Benchmark for CaAuGa (Pnma)

### Volume
| source | value | notes |
|---|---|---|
| MACE-MPA-0 (machine-learned potential) | 21.88 Å³/atom | calculated |
| r2SCAN meta-GGA | 21.2 Å³/atom | calculated |
| DFT (PBEsol) | 20.71 Å³/atom | calculated |
| r2SCAN+rVV10 | 20.88 Å³/atom | calculated |
| SevenNet-l3i5 (machine-learned potential) | 21.89 Å³/atom | calculated |
| DFT (PBE) | 21.83 Å³/atom | calculated |
| expt. | 21.31 Å³/atom | diffraction |